triclinic C2H2BClF3N (P-1), under 1.5 GPa by HSE06+D3(BJ) → atomic volume 11.5 Å3/atom; vs experimental value: C2H2BClF3N (P-1) at ambient pressure: volume = 12.98 Å³/atom (173 K, diffraction)
Fe3Ge (Pm-3m), +1% uniaxial strain along [001] by DFT-r2SCAN (remark: doubtful) → atomic volume 12.5 Å3/atom; vs experimental value: unstrained Fe3Ge (P63/mmc): volume = 12.21 Å³/atom (diffraction)